DFT results

PBE+U predicts that tetragonal GdCr$_4$Ga$_2$ [P4$_2$/mnm] has a largest spin moment on one atom of 6.970 μB.

DFT-LDA gives CaMgTe4 [P21/c] a hole mass (harmonic mean over directions) of 0.526 m_e.

PBE+U predicts that Gd2MnIn2Ga6 [P4/mmm] has a volume of 20.6 Å³ per atom.

DFT-LDA predicts that ScIn3O6 [R3] (+1% uniaxial strain along [11-20]) has an energy relative to the unstrained cell of 0.703 meV/atom and a uniaxial stress, positive in tension of 2.009 GPa.

GGA-PBE gives NaZn2 [Fd-3m] (at 2.5 GPa) a volume of 18.2 Å³ per atom.

PET-OMAD-S (machine-learned potential) gives Cd2Sb2O7 [Fd-3m] (+2% uniaxial strain along [001]) a volume of 12.6 Å³ per atom.

Experimentally, unstrained Ge (4-layer polytype, P63/mmc) has a highest zone-centre phonon of 299 cm⁻¹ (powder, Raman). GGA-PBEsol predicts that hexagonal-diamond germanium [P6$_3$/mmc] (under uniaxial strain of -2.25% in the [11-20] direction, other dimensions fixed) (remark: without LO-TO splitting) has a top optical phonon of 296 cm⁻¹.

DFT-LDA predicts that a sheet of MoReS$_4$ (biaxially strained in plane by +1.5%) has a work function of 4.69 eV.